With r2SCAN, we obtain for Pt8TaHf3 (Immm) an average volume per atom of 16.9 Å³/atom.
With r²SCAN+rVV10, we obtain for Ni3CoTa2 (R-3m) an average volume per atom of 12.4 Å³/atom.
Calculations on Ga3N2As (P3m1) (+2% biaxial strain in the (10-10) plane) with HSE06 yield an average volume per atom of 15.1 Å³/atom.
With r2SCAN, we obtain for AgYTe2 (P-421m) an average volume per atom of 29.9 Å³/atom.
With SCAN, we obtain for FeSi2 (Fm-3m) an average volume per atom of 12.7 Å³/atom. When FeSi2 (P4/mmm) is measured, the volume is 12.47 Å³/atom (diffraction).
Calculations on Mo3PtS7Te (P3m1) with SCAN+rVV10 yield an average volume per atom of 19.2 Å³/atom.
Calculations on Ga3AlPAs3 (Pmm2) (+1.5% uniaxial strain along [010]) with GFN1-xTB (tight binding) yield an average volume per atom of 23.3 Å³/atom.
Calculations on YLiS2 (I41/amd) with AM05 yield an average volume per atom of 20.0 Å³/atom.
Calculations on Mg2PN3 (Cmc21) with MS-B86bl yield an average volume per atom of 11.0 Å³/atom. In the lab, Mg2PN3 (Cmc21) shows a volume of 10.87 Å³/atom (diffraction).
Calculations on LaSeF (R-3m) with PBEsol yield an average volume per atom of 24.4 Å³/atom.
Calculations on Al5PAs2Sb2 (Imm2) with HSE06 yield an average volume per atom of 24.8 Å³/atom.
With rev-vdW-DF2, we obtain for wurtzite-derived Mg2SbN3 an average volume per atom of 14.2 Å³/atom.